formula & case & theory & theoretical band gap [eV] & measured \\
\hline
rhombohedral CuO$_{2}$Sc & +2.4% uniaxial strain along [0001] & GW (G0W0@PBE) & 3.50 & unstrained CuO2Sc (3-layer polytype, R-3m): optical gap 3.88 eV (powder, UV-vis absorption spectra) \\